Computed values

[r2SCAN] BaN2 (C2/c), -3.6% uniaxial strain along [100]: cell volume per atom = 18 A^3/atom; vs lab value: unstrained BaN2 (C2/c): volume = 18.39 Å³/atom (295 K, diffraction)
[SevenNet-l3i5+D3(BJ) (machine-learned potential)] titanium(IV) oxide-II, -1% uniaxial strain along [001]: cell volume per atom = 10 A^3/atom; vs lab value: unstrained TiO2 (P42/mnm): volume = 10.39 Å³/atom (300 K, diffraction)
[MACE-MPA-0+D3(BJ) (machine-learned potential)] Ga3AlAs4 (P3m1), -1.5% uniaxial strain along [0001]: cell volume per atom = 23 A^3/atom
[EAM (force field)] CoFe (Cmmm), -1% biaxial strain in the (001) plane: cell volume per atom = 11 A^3/atom; vs lab value: unstrained CoFe (Pm-3m): volume = 11.66 Å³/atom (diffraction)
[PBE] ordered Ge₀.₅Si₂.₅N₄ (I4̄), +3% biaxial strain in the (110) plane: cell volume per atom = 10 A^3/atom
[PBEsol] YInSc₅N₇ (Cm), -2% biaxial strain in the (001) plane: cell volume per atom = 11 A^3/atom
[PBEsol] TiMoGe₂Si₂ (C2), +2.4% biaxial strain in the (100) plane: cell volume per atom = 15 A^3/atom
[PET-OMat-S (machine-learned potential)] Cd₃HgS₂Se₂ (Pm): cell volume per atom = 28 A^3/atom